Ni1 Si1 Ti1 [F-43m, cubic]
functional: SevenNet-l3i5 (machine-learned potential)
V/N: 14.3 Å3/atom
experiment: Ni1 Si1 Ti1 (Pnma): volume 13.19 Å³/atom (diffraction)

Al1 N2 Sc1 [P3m1, trigonal]
functional: PBE
V/N: 12.6 Å3/atom

Cd3 S3 Se2 Zn2 [R3m, rhombohedral]
functional: PBEsol
V/N: 23.7 Å3/atom

Ge2 Se1 Te1 [P21/m, monoclinic]
functional: r2SCAN+rVV10
V/N: 26.1 Å3/atom

Ga1 S3 Sc1 [P3m1, trigonal]
functional: PET-OMAD-S+D3(BJ) (machine-learned potential)
V/N: 19.8 Å3/atom

beta-silver(I) telluride [P21/c, monoclinic]
functional: PBEsol
V/N: 21.8 Å3/atom
experiment: volume 22.56 Å³/atom (297 K, diffraction)

Hf2 N4 Nb1 V1 [Pmm2, orthorhombic]
functional: MACE-MPA-0 (machine-learned potential)
V/N: 10.8 Å3/atom

Ge1 Li4 O1 S3 [Cmc21, orthorhombic]
functional: SevenNet-0+D3(BJ) (machine-learned potential)
V/N: 15.7 Å3/atom

pilsenite (Bi4Te3)
functional: MACE-MPA-0 (machine-learned potential)
V/N: 36.4 Å3/atom
experiment: volume 34.22 Å³/atom (diffraction)

Al4 Cu1 Ni3 [Im-3m, cubic]
functional: LDA
V/N: 11.5 Å3/atom

Hf1 N5 Ti3 Zr1 [Imm2, orthorhombic]
functional: PET-MAD-S 1.6 (machine-learned potential)
V/N: 10.6 Å3/atom

Pt3SiGe [Cmcm]
functional: PBEsol
V/N: 15.5 Å3/atom

Bi1 Mg2 N4 Sb1 [I-4m2, tetragonal]
functional: PBEsol
V/N: 12.3 Å3/atom

cubic perovskite CsCdBr3 [Pm-3m]
functional: PBE+D3(BJ)
V/N: 34.1 Å3/atom
experiment: volume 30.28 Å³/atom (diffraction)

Se1 Te1 Zn2 [P3m1, trigonal]
functional: PET-MAD-S 1.6+D3(BJ) (machine-learned potential)
V/N: 25.2 Å3/atom

Co2 Cu1 Ni1 [I4/mmm, tetragonal]
functional: PBEsol
V/N: 10.7 Å3/atom

zinc-blende aluminium nitride
functional: LDA
V/N: 10.2 Å3/atom
experiment: AlN (P63mc): volume 10.43 Å³/atom (diffraction)

Li3LaBi2 [P-3m1]
functional: PET-OMat-S (machine-learned potential)
V/N: 24.7 Å3/atom
experiment: volume 24.06 Å³/atom (200 K, diffraction)

rutile GeO2 [P42/mnm]
functional: PBE
V/N: 9.7 Å3/atom
experiment: volume 9.20 Å³/atom (diffraction)

TaFe3 [Fm-3m]
functional: r2SCAN
V/N: 13.1 Å3/atom

fcc yttrium [Fm-3m, cubic]
functional: PBEsol
V/N: 30.8 Å3/atom
experiment: Y (P63/mmc): volume 33.18 Å³/atom (diffraction)

TiSiO4 (titanium orthosilicate) [Cmmm, orthorhombic]
functional: PBE
V/N: 9.4 Å3/atom

chalcopyrite AgInSe2 [I-42d]
functional: r2SCAN
V/N: 28.1 Å3/atom
experiment: volume 27.00 Å³/atom (diffraction)

In1 N2 Sc1 [P4/mmm, tetragonal]
functional: PBE
V/N: 12.3 Å3/atom